Computed values

Compound & Symmetry & System & experimental value & Functional & Result \\
\hline
orthorhombic Nb-V-Cr compound Nb$_3$V$_2$Cr & Cmmm, #65 & ε$_{biax}$ = +1.2% in the (001) plane & - & GGA-PBEsol & DOS within ~0.2 eV of E$_F$ 1.501 states/eV per atom; E$_{strained}$ − E$_{unstrained}$ 3.857 meV atom⁻¹; average of the two in-plane principal stresses (tension taken as positive) 2.936 GPa \\
hcp Ca & P6$_3$/mmc, #194 & - & Ca (Fm-3m): volume = 43.63 Å³/atom (299 K, diffraction) & r²SCAN & average volume per atom 44 Å³ per atom \\
rock salt TiC & Fm$\bar{3}$m, #225 & - & - & HSE & calculated E$_g$ 0.0 eV \\
rhombohedral ordered Si$_{0.3}$Ge$_{0.7}$ & R3m, #160 & ε$_{biax}$ = +2% in the (0001) plane & - & r²SCAN & E$_{strained}$ − E$_{unstrained}$ 10.26 meV atom⁻¹; average of the two in-plane principal stresses (tension taken as positive) 3.604 GPa \\